- BaCo2Si2 (I4/mmm, #139): GGA-PBEsol mean atomic volume 17.9 Å³ per atom
- Rb2CuAuBr6 (C2/m, #12): HSEsol mean atomic volume 31.2 Å³ per atom
- RbSnBr3 (rubidium tin bromide) (Pnma, #62): r²SCAN+rVV10 mean atomic volume 35.7 Å³ per atom
- GaGeTe (gallium germanium telluride) (R-3m, #166): r²SCANh mean atomic volume 28.5 Å³ per atom
- NbW8Cr (P4/mmm, #123): r2SCAN meta-GGA mean atomic volume 15.7 Å³ per atom
- Ca5Pt9Si4 (R-3m, #166): r2SCAN meta-GGA mean atomic volume 17.6 Å³ per atom
- Li2HgSI2 (Cmc2_1, #36): r²SCAN+rVV10 mean atomic volume 29.3 Å³ per atom
- CaTiO2(OH)2 (Fdd2, #43): r²SCAN+rVV10 mean atomic volume 9.4 Å³ per atom
- Ca6ScPt3 (P6_3mc, #186): GGA-PBE mean atomic volume 28.1 Å³ per atom
- Pt8B7 (Cm, #8): GGA-PBE mean atomic volume 13.9 Å³ per atom
- NaCr2F6 (P-1): r²SCAN+U mean atomic volume 14.3 Å³ per atom
- RhVO4 (P21): r2SCAN meta-GGA mean atomic volume 10.1 Å³ per atom
- FeO (C2/m): r²SCAN+U mean atomic volume 10.7 Å³ per atom [experiment: FeO (R-3m): volume = 10.04 Å³/atom (12 K, diffraction)]
- CsH4IF4 (I-42m): GGA-PBE mean atomic volume 27.8 Å³ per atom
- P2BrCl7 (Cm, #8): r²SCAN+D4 mean atomic volume 30.5 Å³ per atom
- ilmenite-type TiSnO3: GGA-PBEsol mean atomic volume 15.4 Å³ per atom
- Sc7Pb3 (I4/mmm, #139): r2SCAN meta-GGA mean atomic volume 24.1 Å³ per atom
- LaPd2Ga (Cmcm, #63): r2SCAN meta-GGA mean atomic volume 19.9 Å³ per atom
- Li6MnSb3 (I-4m2, #119): GGA-PBE mean atomic volume 20.3 Å³ per atom
- Sr2OsO5 (C2/c, #15): r2SCAN meta-GGA mean atomic volume 16.1 Å³ per atom
- Pr2Ti2O3Se2 (I4/mmm, #139): r2SCAN meta-GGA mean atomic volume 17.4 Å³ per atom
- Tm(SeO3)Br (P21/m): r2SCAN meta-GGA mean atomic volume 20.6 Å³ per atom
- Cs3AcCl6 (P2_1/c, #14): GGA-PBE mean atomic volume 43.4 Å³ per atom
- ZrTiN2Cl2 (P2_1/m, #11): r²SCAN+rVV10 mean atomic volume 18.3 Å³ per atom
- PtSnBr6 (R-3, #148): vdW-DF-cx mean atomic volume 28.7 Å³ per atom
- Cs2ZrCl6 (cesium zirconium chloride) (Fm-3m, #225): GGA-PBE mean atomic volume 34.7 Å³ per atom [experiment: volume = 31.31 Å³/atom (diffraction)]
- Ti3Mo3Ge2C (P-62m, #189): r2SCAN meta-GGA mean atomic volume 14.2 Å³ per atom
- Nb2CCl2 (R-3m): r²SCAN+rVV10 mean atomic volume 15.9 Å³ per atom
- NaMn2CrO6 (Cm, #8): r²SCAN+rVV10 mean atomic volume 11.8 Å³ per atom
- Na4AgWO6 (C2/m): r2SCAN meta-GGA mean atomic volume 12.1 Å³ per atom
- NaCu2InI6 (C2/m): r²SCAN+rVV10 mean atomic volume 33.2 Å³ per atom
- MnSe2O5 (C2/c, #15): r²SCAN+U+rVV10 mean atomic volume 13.8 Å³ per atom [experiment: MnSe2O5 (Pbcn): volume = 14.21 Å³/atom (diffraction)]